formula, space group, system, method, result, measured
hexagonal Cu3BS3, P6_3, -, hybrid DFT (HSE06), net magnetic moment μ 0.0 Bohr magnetons per atom, -
orthorhombic CrBrCl, Cmc2_1, -, r2SCAN+rVV10, volumetric mass density 3.79 g/cm^3; energy relative to competing phases 7 meV per atom; cohesive energy per atom 3.39 eV atom⁻¹, -
MnCoNi2B4, Pmm2, -, DFT (r2SCAN), formation energy -0.3 eV atom⁻¹, -
rhombohedral CaLu2Te4, R-3m, -, DFT (PBE), theoretical E_gap 1.2 eV, -
hexagonal Mo2FeBe3, P6_3/mmc, -, DFT (r2SCAN), formation energy -0.2 eV atom⁻¹, -
tetragonal LiTlO2, I4_1/amd, compare: structure, PBEsol against the same structure, ΔE (PBEsol) with respect to the trial's reported lower-lying structure 15 meV per atom, -
trigonal NiMnS2, P-3m1, -, DFT (r2SCAN), maximum local moment m_max 4.44 μ_B; saturation magnetic polarisation Js 1.25 T, -
orthorhombic sulfur dioxide (SO2), Aea2, -, rev-vdW-DF2, formation energy -1.1 eV atom⁻¹, -
NdO(OH), P21, -, r2SCAN+rVV10, average volume per atom 12 A^3/atom, -
tetragonal FeSnF5, I4, -, r2SCAN+U, average volume per atom 16 A^3/atom, -
orthorhombic BaEu2ZnO5, Immm, -, DFT (r2SCAN), average volume per atom 14 A^3/atom, BaEu2ZnO5 (Pnma): volume 14.48 Å³/atom (diffraction)
tetragonal Er2Pt2Sn, P4/mbm, -, DFT (PBE), average volume per atom 22 A^3/atom, -
monoclinic CuTi2O5, C2/c, -, r2SCAN+U, volumetric mass density 4.68 g/cm^3; energy relative to competing phases 94 meV per atom, -
tetragonal La4Pb2I, I-42d, -, DFT (PBE), volumetric mass density 7.61 g/cm^3; energy relative to competing phases 43 meV per atom; cohesive energy per atom 4.16 eV atom⁻¹; density of states at the Fermi energy 1.14 per eV per atom, -
cubic ordered Ba0.5Sr0.5Te, Fm-3m, -, DFT (PBE), net magnetic moment μ 0.0 Bohr magnetons per atom, -
monoclinic Mn3V2SbO12, Cc, -, r2SCAN+U, volumetric mass density 5.11 g/cm^3; energy relative to competing phases 34 meV per atom, -